Crystal	Symmetry	System	Functional	c-axis κ$_{lat}$ at 300 K from first-principles Boltzmann transport (r²SCAN) [W/(m·K)]	measured
tetragonal Hg$_2$GeTe$_4$	I-4, no. 82	temperature: 300	r²SCAN+rVV10	0.79	thermal conductivity 1 W/(m K) (polycrystal, 323 K, less the electrons' part)